DFT results

Calculations on CuFeS2 (I-42d) with r2SCAN+rVV10 yield a longitudinal velocity of sound of 5.32 km/s, a transverse sound velocity of 2.47 km/s and a Debye temperature of 315 K. In the lab, it shows a longitudinal speed of sound of 4.72 km/s (tetragonal chalcopyrite, ceramic, 300 K, ultrasonic 5 MHz transducer), a transverse speed of sound of 2.536 km/s (tetragonal chalcopyrite, ceramic, 300 K, ultrasonic 5 MHz transducer) and a Debye temperature of 319 K (tetragonal chalcopyrite, ceramic, 300 K, from elastic constants, derived from ultrasonic sound velocities). With HSE06, we obtain for iseite (Mn2Mo3O8) (using the r2SCAN+U-optimized structure) a calculated band gap of 2.6 eV. Calculations on half-Heusler TiNiSn with r2SCAN yield a calculated band gap of 0.5 eV. With SCAN, we obtain for TbScO3 (Pnma) a volume per atom of 12 A^3/atom. When it is measured, the volume is 12.39 Å³/atom (diffraction). Calculations on CsBi4Te6 (No. 12) with LAK yield a formation enthalpy of -0.4 eV per atom. With revTPSS, we obtain for Cr2N (No. 162) (remark: in its own antiferromagnetic order) a net magnetization of 0.0 μB per atom. Calculations on ScNi (No. 221) with PBE+D3 yield a length of lattice vector a of 3.124 Å. In experiments on it, a = 3.171 Å (diffraction). Calculations on In2Te3 (No. 44) with optB86b-vdW yield a formation enthalpy of -0.3 eV per atom. Experimentally, In2Te3 (F-43m) has a formation enthalpy of -191.7 kJ/mol. Calculations on Li2SO4·H2O (P21) with PBE0 (remark: of the electrons alone, at long wavelengths) yield a refractive index of 1.46 and a linear birefringence of 0.0275. Experiment gives Li2SO4·H2O (P21) a refractive index of 1.4588 (single crystal, at 1709 nm, middle principal value, 298 K) and a size of the birefringence of 0.025 (single crystal, at 532 nm). Calculations on Cr3Si-type Mo3Si with vdW-DF2 yield a formation enthalpy of -0.1 eV per atom. Measurements on it find a formation enthalpy of -122 kJ/mol (molten-electrolyte EMF). Calculations on L12 Ni3Al with r2SCAN+rVV10 yield an orientation-averaged shear modulus G of 105 GPa, an E_iso of 269 GPa, a Poisson coefficient ν in the isotropic approximation of 0.285, a C11 of 283 GPa, a C12 of 171 GPa and a C13 of 171 GPa. In experiments on it, the shear modulus is 77.8 GPa (L1_2), the Young's modulus is 203.1 GPa (polycrystal, 298 K), the Poisson's ratio is 0.3 (L1_2), the C11 is 223 GPa (single crystal, 300 K) and the C12 is 148.6 GPa (cubic, single crystal). With RPBE, we obtain for HfAg (No. 129) a formation enthalpy of -0.1 eV per atom. With LDA, we obtain for Cs2W3O9(TeO3) (No. 173) an orientation-averaged shear modulus G of 34.3 GPa, an E_iso of 88.2 GPa, a Poisson coefficient ν in the isotropic approximation of 0.287, a C11 of 183 GPa, a C12 of 68.1 GPa and a C13 of 37.4 GPa. Calculations on AsI3 (No. 148) with OFR2 (remark: it relaxed far from the starting structure) yield a length of lattice vector a of 7.097 Å and a lattice parameter c of 20.306 Å. As measured, it has a = 7.209, c = 21.449 Å (D0_5, trigonal). With r2SCAN+rVV10, corrected for spin-orbit coupling, we obtain for ReB4 (P63/mmc) a formation enthalpy of -0.2 eV per atom. Calculations on CeN (Fm-3m) with LDA yield a volume per atom of 15 A^3/atom. As measured, it has a volume of 15.73 Å³/atom (diffraction). With BEEF-vdW, we obtain for orthorhombic PdS2 (No. 61) a volume per atom of 21 A^3/atom. In experiments on it, the volume is 18.99 Å³/atom (diffraction). With HSE06, we obtain for BaGd2ZnO5 (No. 62) (structure from r2SCAN relaxation) (remark: on the structure from r²SCAN, of the electrons alone, at long wavelengths) a refractive index of 2.03 and a linear birefringence of 0.0220. With r2SCANh, we obtain for CsLu7Se11 (No. 64) a volume per atom of 29 A^3/atom. Experiment gives CsLu7Se11 (Cmce) a volume of 28.19 Å³/atom (293 K, diffraction). Calculations on hexagonal close-packed Mg with HSE06+D3 (remark: without LO-TO splitting) yield a top zone-centre optical mode of 292 1/cm. As measured, it has a highest zone-centre phonon of 7.23 THz (hcp, 290 K, Γ3+ mode, from force-constant fit to measured phonon data). Calculations on RhGe (No. 62) with r2SCAN yield a length of lattice vector a of 5.660 Å, a unit-cell edge length b of 3.347 Å and a lattice parameter c of 6.418 Å. When it is measured, a = 5.7, b = 3.25, c = 6.48 Å (diffraction, on the paper's own axes). Calculations on Nb4AlC3 (P63/mmc) with PBEsol yield a B0 of 230 GPa. With HSE06, we obtain for CaBi2 (Cmcm) a length of lattice vector a of 4.783 Å, a unit-cell edge length b of 17.137 Å and a lattice parameter c of 4.527 Å. Measurements on it find a = 4.696, b = 17.081, c = 4.611 Å (orthorhombic ZrSi2 type, 300 K, powder XRD, on the paper's own axes). Calculations on α-Bi2O3 (P21/c) with vdW-DF3-opt2 yield a length of lattice vector a of 5.902 Å, a unit-cell edge length b of 8.112 Å, a lattice parameter c of 7.461 Å and a β of 112.39 °. Experimentally, Bi2O3 (P21/c) has a = 5.849, b = 8.166, c = 7.51 Å (monoclinic alpha, P21/c setting, on the paper's own axes).